First-principles data

At the DFT-LDA level, the (110) surface of Sc3InN4 (P4/mmm) (6.8 Å film) shows an electron affinity of 3.1 eV. According to SevenNet-0 (machine-learned potential), a (110)-oriented surface of ZrHfCN (P4/mmm) (4.6 Å film) has a surface energy σ of 1.3 J/m^2. At the GGA-PBEsol level, a (110)-oriented surface of tetragonal VLaO₄ (10.5 Å film) shows an ionization energy of 7.2 eV. In the lab, GeSe (Pnma) shows a smallest direct gap of 1.52 eV (nanostructure, 4 layers, diffuse reflectance). At the HSE06@PBE level, an isolated sheet of α-GeSe (4 layers) shows a calculated E_g (direct) of 1.475 eV. According to r2SCAN+D3(BJ), an isolated sheet of WNbS₂Te₂ (Cm) (1 layer) has a cleavage energy E_cl of 0.5 J/m^2. At the HSE06@PBE level, a neutral S-on-Zn antisite (site 3 of 6) in Zn6SSe5 (P1) (24-atom cell) shows a calculated largest eigenvalue gap in the neighborhood of the Fermi level of 1.440 eV and a calculated highest occupied to lowest unoccupied eigenvalue gap of 1.440 eV. According to GGA-PBEsol, a (0001)-oriented surface of β-Ge₃N₄ (6.2 Å film) has a mean nearest-neighbour distance of 1.784 angstrom, a film thickness measured between the outermost atomic centers of 5.261 angstrom and a minimum distance between any two atoms of 1.733 angstrom. At the GGA-PBEsol level, Na2S3 (Cmc21) shows a cell volume per atom of 21 Å³ per atom.